Task: estimate the GGA-PBEsol result for CsRbBr2F2 in I4mm, No. 107.
Answer: volume 28.2 Å³ per atom

Task: estimate the r²SCAN result for InRh2Si in P4/mmm, No. 123.
Answer: volume 14.6 Å³ per atom

Q: What does LDA give for AlSiCN in P3m1, No. 156 (biaxially strained by -3% in the (11-20) plane)?
A: The volume is 9.7 Å³ per atom.

Q: What does LDA give for SbTeS in P-1, No. 2?
A: The volume is 27.3 Å³ per atom.

Task: estimate the rVV10 result for GaSF in R3m, No. 160 (under 8 GPa).
Answer: volume 16.8 Å³ per atom

Q: What does HSE give for Ca2Zn2In in Immm?
A: The volume is 25.0 Å³ per atom.

Q: What does LDA give for In2Ga2N3As in Pmm2, No. 25 (biaxially strained by +3.6% in the (010) plane)?
A: The volume is 16.2 Å³ per atom.

Task: estimate the r²SCAN result for MgLa3Y2 in P4/mmm, No. 123 (uniaxial [110] strain of +0.75%) (remark: doubtful: it relaxed to a cell whose proportions differ from the given one's by over 8%).
Answer: volume 34.4 Å³ per atom

Task: estimate the rVV10 result for Hf2Sn2Te3S5 in P1, No. 1 (remark: doubtful: it relaxed to a cell whose proportions differ from the given one's by over 8%).
Answer: volume 27.7 Å³ per atom

Task: estimate the HSE result for InGaAl4N3P3 in Cm, No. 8 (uniaxial [100] strain of +3%).
Answer: volume 16.0 Å³ per atom

Task: estimate the HSE result for Mn2Ge3S2Se3 in R3m, No. 160 (under 0.5 GPa).
Answer: volume 20.4 Å³ per atom

Task: estimate the PET-MAD-S 1.6 (machine-learned potential) result for Na4BaBi2 in R-3m, No. 166.
Answer: volume 33.2 Å³ per atom

Task: estimate the mBEEF result for CsAgC2 in C2/m, No. 12.
Answer: volume 31.3 Å³ per atom

Q: What does rSCAN give for SiC (silicon carbide) in P4_2/mnm, No. 136?
A: The volume is 10.7 Å³ per atom.
In the lab, SiC (R3m) shows a volume of 10.33 Å³/atom (diffraction).

Q: What does HSE give for CaAuZn2Pb in I4mm, No. 107?
A: The volume is 22.7 Å³ per atom.

Q: What does GGA-PBEsol give for SnPb3S3Se in Pmmm, No. 47?
A: The volume is 25.9 Å³ per atom.

Task: estimate the optB88-vdW result for CoNi2 in I4/mmm (+1% biaxial strain in the (001) plane).
Answer: volume 10.9 Å³ per atom

Q: What does HSE give for PbZrP2O8 in P-3m1, No. 164?
A: The volume is 14.4 Å³ per atom.

Task: estimate the r²SCAN result for Cd4SSe3 in R3m, No. 160.
Answer: volume 28.0 Å³ per atom

Q: What does GGA-PBEsol give for L12 MnNi3 in Pm-3m (+0.8% biaxial strain in the (001) plane)?
A: The volume is 10.8 Å³ per atom.
In experiments on unstrained MnNi3 (Pm-3m), the volume is 11.60 Å³/atom (diffraction).

Q: What does r²SCAN give for NbV5Sn2 in P-4m2, No. 115?
A: The volume is 15.7 Å³ per atom.

Task: estimate the HSE result for Cd5PbSSe5 in R3, No. 146.
Answer: volume 29.9 Å³ per atom

Task: estimate the PET-OMat-S (machine-learned potential) result for ZnPbBi2 in I-42d, No. 122.
Answer: volume 37.7 Å³ per atom

Q: What does PET-OMAD-S (machine-learned potential) give for Cd7S2Se3Te2 in R3m, No. 160?
A: The volume is 28.8 Å³ per atom.